DFT results

α-cristobalite silica (space group P4_12_12), (100) face, 5.1 Å film / PBE+D3 / calculated direct band gap 5.607 eV; vs expt.: bulk SiO2 (P42/mnm): optical gap = 8.75 eV (single crystal, 290 K, optical absorption threshold)